Q: What does AM05 give for tantalum niobium nitride (TaNbN2) (space group #157) (remark: doubtful: it includes the strain energy of another functional's geometry)?
A: The ΔEf is -1.25 eV per atom.

Task: estimate the SevenNet-l3i5 (machine-learned potential) result for 1T-PtTe2.
Answer: V/N 26.1 Å^3/atom
As measured, PtTe2 (P-3m1) has a volume of 24.43 Å³/atom (diffraction).

Task: estimate the r²SCAN result for a (11-20) film of HfAl (about 8 Å thick) (remark: doubtful).
Answer: N(E) within ~0.2 eV of EF 0.555 states/eV per atom

Q: What does PBEsol give for intermetallic IrCoCu2Al4 (space group #35)?
A: The N(E) within ~0.4 eV of EF is 0.103 states/eV per atom.

Task: estimate the LDA result for the (10-10) surface of gold cobalt arsenide (AuCoAs2) (space group #164) (d_slab = 13.3 Å) (remark: doubtful: it includes the strain energy of another functional's geometry).
Answer: surface energy σ 0.81 J m-2

Task: estimate the PBEsol result for a neutral missing In atom in indium gold antimonide (InAuSb2) (space group #156) (relative to the pure elements, supercell of 36 atoms).
Answer: E_f 1.02 eV

Q: What does LDA give for a freestanding sheet of 2H-TaS2 (space group #194) (N = 2 layers)?
A: The cleavage energy is 0.23 J m-2.

Q: What does PBE+D3(BJ) give for S replacing I (site 1 of 2) in β-BiI (1 out of 12)?
A: The a-axis length is 14.31 Å, the lattice parameter b is 4.333 Å, the unit cell dimension c is 10.57 Å, the average distance from the dopant site to its 2 nearest neighbors is 2.615 Å and the per-atom volume change ΔV/V0 is -2.606 %.

Q: What does MACE-MPA-0 (machine-learned potential) give for HfNbZrTiO8 (space group I-4)?
A: The ΔEf is -3.23 eV per atom.

Task: estimate the PBEsol result for S replacing C in Ti4C3N (space group #221) (1 out of 12).
Answer: a-axis length 4.313 Å, average distance from the dopant site to its 6 nearest neighbors 2.293 Å and per-atom volume change ΔV/V0 3.025 %

Task: estimate the r2SCAN+D3(BJ) result for P replacing S (site 4 of 4) in molybdenum niobium sulfide (Mo3NbS8) (space group #187) (P doping level: 4.17%).
Answer: a-axis length 3.218 Å, unit cell dimension c 24.29 Å, average distance from the dopant site to its 3 nearest neighbors 2.413 Å and per-atom volume change ΔV/V0 -0.481 %

Q: What does PBEsol give for Ga substituting for Zn in ScZnInO4 (space group R3m) (1 in 4)?
A: The substitution energy E_sub is -0.17 eV.